DFT results

crystal	symmetry	system	functional	remark	result	observed
(11$\bar{2}$0)-oriented InNaF$_{4}$ surface	R$\bar{3}$m, rhombohedral	film thickness 7.8 Å	HSE06@PBE	-	calculated band gap 6.20 eV	-
A15 V3Si	Pm-3n	Fe substituting for V, 1 in 24	DFT-r2SCAN	-	substitution energy 0.12 eV	-
ZnMgO$_{2}$	Pmmm, orthorhombic	point defect Cu$_\text{Mg}$ (site 1 of 2), 1/12 substitution	DFT-PBEsol	-	substitution energy 4.95 eV	-
HfSiO$_{4}$	I4$_{1}$/amd, tetragonal	-	DFT (LDA)	-	calculated smallest direct gap 5.888 eV	-
TiZrSe$_{4}$	P2/m, monoclinic	ultrathin sheet, 2-layer-thick film	DFT (LDA)	-	work function 5.63 eV	-
LiMnNbO4	P4322	neutral Mn vacancy, 28-atom cell	DFT-PBE	-	net spin moment of the cell 13 μB; largest spin moment on one atom 4.334 μB	-
NbWS2Se2	P-6m2	neutral S vacancy, 24-atom cell	GFN1-xTB (tight binding)	-	density of states within about 0.4 eV of the Fermi level 0.651 states/eV per atom	-
(100)-oriented In$_{2}$AsSb surface	Pmn2$_{1}$, orthorhombic	film thickness 6.8 Å	PBE+D4	-	calculated band gap 0.45 eV	InAs0.50Sb0.50 (alloy, zinc blende, F-43m): band gap = 0.11 eV (film, 5 K, magneto-infrared transmission)
PbSnCa$_{4}$O$_{8}$	P2/m, monoclinic	-	LDA (VWN)	-	mean electron effective mass 0.41 m_e	-
(100)-oriented alpha-ZrSi surface	-	film thickness 3.5 Å	optB88-vdW	-	work function 3.41 eV	-
In5AsSb4	I-4m2	-	PET-MAD-S 1.6 (machine-learned potential)	without LO-TO splitting	highest zone-center phonon frequency 200 cm-1	-
KCl	Pm$\bar{3}$m, cubic	-	PBE+D3(BJ)	-	volume 26.5 Å³/atom	KCl (Fm-3m): volume = 31.08 Å³/atom (298 K, diffraction)